Crystal & Symmetry & Case & expt. & Theory & Remark & Calculated smallest direct gap [eV] \\
\hline
ordered Sn$_{1.5}$Ge$_{1.5}$N$_{4}$ & R3, no. 146 & (0001) biaxial strain, ε = -2.4% & - & HSE06@PBE & - & 2.115 \\
ordered Hf$_{0.5}$Ti$_{0.5}$NiSn & Pmn2$_{1}$, no. 31 & (100) biaxial strain, ε = +4.5% & - & PBE & doubtful: the gap is so narrow that the bands may be crossed or inverted & 0.078 \\
InAlP2 & P3m1 & +2% biaxial strain in the (11-20) plane & Al0.5In0.5P (alloy, F-43m): smallest direct gap 2.61 eV (film, 6e+17 carriers per cm³, p-type cladding layer in laser structure, photoreflectance) & GW (G0W0 from PBE) & - & 1.979 \\
ordered In$_{0.25}$Ga$_{0.25}$Al$_{0.5}$N & Pmm2, no. 25 & - & - & HSE06@PBE & - & 2.239 \\
ordered Y$_{2}$Mg$_{0.5}$Zn$_{0.5}$Se$_{4}$ & F-43m, no. 216 & at a pressure of 2 GPa & - & PBE & - & 0.658 \\
ordered Ge$_{0.25}$Si$_{0.75}$O$_{2}$ & C2, no. 5 & - & - & LDA & - & 5.303 \\
CdSn$_{3}$O$_{4}$ & - & two-dimensional crystal & - & HSE06@PBE & - & 2.682 \\
Li$_{2}$NbAsO$_{6}$ & R-3, no. 148 & in the Li$_{2}$NbSbO$_{6}$ lattice & - & HSE06@PBE & - & 3.701 \\
ordered Cd$_{0.5}$Hg$_{0.5}$S & P3m1, no. 156 & - & - & GW (G0W0 from PBE) & - & 0.721 \\
ordered Sn$_{0.25}$Si$_{0.75}$ & P-4m2, no. 115 & +1.8% shear deformation between [100] and [001] & - & PBEsol & doubtful: the gap is so narrow that the bands may be crossed or inverted & 0.397 \\
ordered Mg$_{0.5}$Zn$_{0.5}$Te & P3m1, no. 156 & (0001) biaxial strain, ε = -2.4% & - & HSE06@PBE & - & 2.354 \\
lithium bifluoride & R-3m, no. 166 & - & - & GW (G0W0 from PBE) & - & 12.72 \\
cadmium metavanadate & Fm-3m, no. 225 & - & - & HSEsol & - & 0.897 \\
cubic strontium titanate & Pm-3m, no. 221 & (001) biaxial strain, ε = +2.4% & unstrained SrTiO3 (cubic perovskite, Pm-3m): smallest direct gap 3.75 eV & HSE06 & - & 3.446 \\
ordered In$_{0.5}$Ga$_{0.5}$AlO$_{3}$ & R3, no. 146 & +3% [11-20] uniaxial strain, lateral dimensions fixed & - & HSE06@PBE & - & 4.515 \\
LuGa3O6 & Cm & - & - & HSE06@PBE & - & 4.073 \\
cubic perovskite sodium tantalate & - & at a pressure of 4 GPa & NaTaO3 (orthorhombic, Pnma) at ambient pressure: band gap 4.1 eV (direct) & r2SCAN+D3(BJ)-ATM+SOC & - & 3.376 \\
tungsten disulfide & - & two-dimensional crystal, biaxially strained in plane by -1.5% & - & HSE06 & - & 2.818 \\
lonsdaleite silicon & - & (10-10) biaxial strain, ε = +1% & unstrained Si (Fd-3m): smallest direct gap 3.4 eV (300 K) & HSE06@PBE & - & 1.587 \\
SrLu2SnO6 & R32 & on the lattice of SrSc2SnO6 & - & PBEsol & - & 0.756 \\
Cu$_{3}$In$_{2}$AlO$_{6}$ & C2/m, no. 12 & - & - & PBE & - & 1.380 \\
SrZnOTe & Cmcm, no. 63 & - & - & revPBE+D3(BJ) & - & 1.430 \\
AlPO4 & I-4 & - & - & PBE0@PBE & - & 8.330 \\
orthorhombic ZrPN3 & Amm2 & - & - & GW (G0W0 from PBEsol) & - & 1.708 \\
rock-salt barium selenide & - & at a pressure of 1.5 GPa & BaSe (NaCl type, Fm-3m) at ambient pressure: smallest direct gap 3.66 eV (single crystal, 2 K, direct gap at X point) & LAK & - & 2.664 \\
titanium orthosilicate & Cmmm, no. 65 & (001) biaxial strain, ε = -0.75% & - & LDA & - & 1.031 \\
yttrium oxide & R3m, no. 160 & - & Y2O3 (bixbyite, Ia-3): band gap 5.5 eV & HSE06 & - & 4.585 \\
ordered Sr$_{0.5}$Ba$_{0.5}$TiO$_{3}$ & Amm2, no. 38 & - & Sr0.5Ba0.5TiO3 (alloy, Pm-3m): smallest direct gap 3.96 eV (film, optical transmittance) & r²SCAN & - & 2.753 \\
ordered Sn$_{0.25}$Ge$_{0.75}$Se & Pm, no. 6 & ε_[010] = -1.5%, uniaxial & - & GW (G0W0 from PBE) & - & 1.118 \\
Mg$_{3}$H$_{4}$Se$_{5}$ & P-3m1, no. 164 & - & - & LDA & - & 2.381 \\
ordered In$_{0.25}$Ga$_{0.75}$Te$_{0.5}$Se$_{0.5}$ & P3m1, no. 156 & - & - & r2SCAN+rVV10 & - & 0.642 \\
TiSO$_{5}$ & Pnma, no. 62 & - & - & HSE06 & - & 3.632 \\